PBEsol predicts that the copper indium telluride CuInTe2 [Pmn21, orthorhombic] has an atomic volume of 29.7 Å3/atom. Experiment gives CuInTe2 (I-42d) a volume of 29.33 Å³/atom (diffraction). MACE-MPA-0 (machine-learned potential) predicts that Rb2K2AgAuP2 [Pm] has an atomic volume of 30.1 Å3/atom. PET-OMAD-S+D3(BJ) (machine-learned potential) gives C16H24Cl2N2O4 [P-1, triclinic] ((001) biaxial strain, ε = -1%) an atomic volume of 8.2 Å3/atom. Experimentally, unstrained C16H24Cl2N2O4 (P-1) has a volume of 8.71 Å³/atom (100 K, diffraction). r2SCAN+D3(BJ) gives SnAu2H8 [P-1] (+1.6% uniaxial strain along [100]) an atomic volume of 11.3 Å3/atom. r²SCAN predicts that Ag5Te2Se [C2/c, monoclinic] ((001) biaxial strain, ε = -2.4%) has an atomic volume of 25.4 Å3/atom. PBEsol predicts that ordered Hg0.2Zn0.8S0.6Se0.4 [Imm2, orthorhombic] ((100) biaxial strain, ε = -2.4%) has an atomic volume of 21.1 Å3/atom. MACE-MPA-0 (machine-learned potential) gives the Ca-Y-Al compound CaY3Al8 [R3m, rhombohedral] ((0001) biaxial strain, ε = -1%) an atomic volume of 20.2 Å3/atom. PET-MAD-S 1.6+D3(BJ) (machine-learned potential) gives the magnesium yttrium telluride MgY2Te4 [R-3m, rhombohedral] an atomic volume of 32.0 Å3/atom. WC gives the vanadium germanide VGe2 [I4/mmm, tetragonal] an atomic volume of 14.4 Å3/atom. LDA gives C8H9N3O2S2 [P-1, triclinic] an atomic volume of 9.4 Å3/atom. In the lab, it shows a volume of 10.53 Å³/atom (293 K, diffraction). N12 predicts that Al5NAs2Bi2 [R3m, rhombohedral] has an atomic volume of 22.8 Å3/atom. PBEsol predicts that the Ru-Ni compound Ru5Ni [Cmmm, orthorhombic] has an atomic volume of 12.9 Å3/atom.